DFT results

Crystal	Symmetry	System	Method	Remark	Result	expt.
cesium platinum hydride Cs2PtH4	P4_2/mnm, no. 136	(100)-oriented surface, 9.1 Å thick	GGA-PBEsol	-	EA 1.4 eV	-
ordered PbS0.25Se0.75	P2_1/m, no. 11	neutral sulfur-site vacancy, 32-atom simulation cell	HSE06	-	average outward relaxation of the first-neighbor shell around the defect -0.076 Å; largest displacement of a host atom 0.334 Å	-
lithium silver aluminum selenide LiAgAl2Se4	I-4, no. 82	tin substitutional on aluminum (site 2 of 2), 1 in every 8 substituted	BEEF-vdW	doubtful: the moment doesn't fit the electron count, so bands are partly filled on this k-mesh	total spin magnetic moment of the cell 0.777 μ_B; maximum atom-resolved spin moment 0.126 μ_B	-
calcium nickel antimonide CaNiSb2	P4/nmm, no. 129	neutral calcium-site vacancy, 32-atom simulation cell	r²SCAN	-	average outward relaxation of the first-neighbor shell around the defect -0.018 Å; largest displacement of a host atom 0.178 Å	-
Mg-Cu-Zn compound MgCu3Zn2	P6_3/mmc, no. 194	(10-10)-oriented surface, 7.2 Å thick	GGA-PBEsol	-	work function φ 4.5 eV	-
PtZnIn	-	(110) film, about 11 Å thick, with Al for the outermost In	r²SCAN	doubtful: the k-mesh, or the interpolation on it, may be too coarse	work function φ 4.4 eV	-
K2NiF4-type dicalcium silicate	-	tungsten substitutional on calcium, 1 in every 10 substituted	rVV10	-	total spin magnetic moment of the cell 1.999 μ_B; maximum atom-resolved spin moment 1.419 μ_B	-
ordered CdSe0.8Te0.2	I-4, no. 82	(100)-oriented surface, 4.9 Å thick	HSE06	-	computed band-gap energy 2.3 eV	CdSe0.8Te0.2 (alloy, P63mc): band gap = 1.56 eV (film, optical absorption)